{"compound": "MnErO3", "space_group": "Pnma, #62", "method": "PBEsol", "cell volume per atom [Å^3/atom]": 10.6, "expt.": "MnErO3 (P63cm): volume = 12.32 Å³/atom (293 K, diffraction)"}
{"compound": "RuCoZr2Si2", "space_group": "C2/m, #12", "method": "SevenNet-l3i5 (machine-learned potential)", "cell volume per atom [Å^3/atom]": 15.6}
{"compound": "Fe5Si", "space_group": "P2/m", "method": "PBEsol", "cell volume per atom [Å^3/atom]": 10.6}
{"compound": "Sr3Ba3S2Te2Se2", "space_group": "P2/m, #10", "method": "r2SCAN", "cell volume per atom [Å^3/atom]": 35.2}
{"compound": "Ga2AgAu4La", "space_group": "R-3m, #166", "method": "PBEsol", "cell volume per atom [Å^3/atom]": 19.4}
{"compound": "Ce2SO3", "space_group": "Pn-3m, #224", "method": "SevenNet-0 (machine-learned potential)", "cell volume per atom [Å^3/atom]": 16.0}
{"compound": "ordered Sn0.5Ge0.5", "space_group": "C2/m, #12", "method": "PET-OMAD-S (machine-learned potential)", "cell volume per atom [Å^3/atom]": 28.5}
{"compound": "In4ScY3", "space_group": "P4/mmm, #123", "method": "PBEsol", "cell volume per atom [Å^3/atom]": 24.5}
{"compound": "Ni3Sb2As2", "space_group": "P21/c, #14", "method": "r2SCAN+rVV10", "cell volume per atom [Å^3/atom]": 16.9}
{"compound": "Ga3InAs2P2", "space_group": "Pmm2, #25", "method": "OFR2", "cell volume per atom [Å^3/atom]": 22.4}
{"compound": "Cd8O2Se5S", "space_group": "P1, #1", "method": "r2SCAN", "cell volume per atom [Å^3/atom]": 24.8}
{"compound": "NdRbS2", "space_group": "R-3m, #166", "method": "PET-OMat-S (machine-learned potential)", "cell volume per atom [Å^3/atom]": 29.8, "expt.": "volume = 29.06 Å³/atom (293 K, diffraction)"}